Formula, Symmetry, Case, Functional, Result, experiment
Nb3B2C2, R-3m, spin-orbit: if heavy, isotropic Eliashberg theory in r2SCAN, superconducting critical temperature T_c from the isotropic Eliashberg equations 4.4 K, -
Nb6IrSi, P-4m2, spin-orbit: if heavy, "Eliashberg theory (on r2SCAN's linear response, with PBEsol's spin-orbit correction)", "superconducting critical temperature T_c from the isotropic Eliashberg equations 4.9 K; anisotropic Eliashberg Tc with the r2SCAN functional (incl. SOC correction, if any) 5.5 K; EPC constant λ 0.66; ω_log (r2SCAN, with any SOC correction) 19.8 meV; Sommerfeld constant from r2SCAN with any spin-orbit coupling correction included 24.89 mJ/(mol K²); clean-limit λ_L (r2SCAN, SOC-corrected where applicable) 109 nm", -
Sn3AsTe2, P-3m1, spin-orbit: if heavy, "Eliashberg theory (on r2SCAN's linear response, with PBEsol's spin-orbit correction)", "superconducting critical temperature T_c from the isotropic Eliashberg equations 4.1 K; anisotropic Eliashberg Tc with the r2SCAN functional (incl. SOC correction, if any) 4.2 K; EPC constant λ 0.87; ω_log (r2SCAN, with any SOC correction) 8.2 meV; Sommerfeld constant from r2SCAN with any spin-orbit coupling correction included 10.93 mJ/(mol K²); clean-limit λ_L (r2SCAN, SOC-corrected where applicable) 58 nm", -
CrB-type vanadium monoboride, Cmcm, spin-orbit: if heavy, isotropic Eliashberg theory in r2SCAN, superconducting critical temperature T_c from the isotropic Eliashberg equations 0.0 K, -
Tc5Si3, P63/mcm, spin-orbit: if heavy, isotropic Eliashberg theory in r2SCAN, superconducting critical temperature T_c from the isotropic Eliashberg equations 1.2 K, -
InZr2Te4, P2/m, -, isotropic Eliashberg theory in r2SCAN, superconducting critical temperature T_c from the isotropic Eliashberg equations 0.6 K, -
PtPb, P63/mmc, -, isotropic Eliashberg theory in PBEsol, superconducting critical temperature T_c from the isotropic Eliashberg equations 2.7 K, -
ScNb2C2N, I4/mmm, spin-orbit: if heavy, isotropic Eliashberg theory in r2SCAN, superconducting critical temperature T_c from the isotropic Eliashberg equations 7.4 K, -
HfZr5N6, C2/m, -, isotropic Eliashberg theory in r2SCAN, superconducting critical temperature T_c from the isotropic Eliashberg equations 12.5 K, -
NbGe2, Fddd, spin-orbit: if heavy, isotropic Eliashberg theory in r2SCAN, superconducting critical temperature T_c from the isotropic Eliashberg equations 1.0 K, "NbGe2 (P6222): superconducting temperature 2 K (roughly, by heat capacity, on a single crystal)"
Ti8N7, Fm-3m, spin-orbit: if heavy, isotropic Eliashberg theory in r2SCAN, superconducting critical temperature T_c from the isotropic Eliashberg equations 20.9 K, -
SrCu2Be, R-3m, -, isotropic Eliashberg theory in r2SCAN, superconducting critical temperature T_c from the isotropic Eliashberg equations 0.6 K, -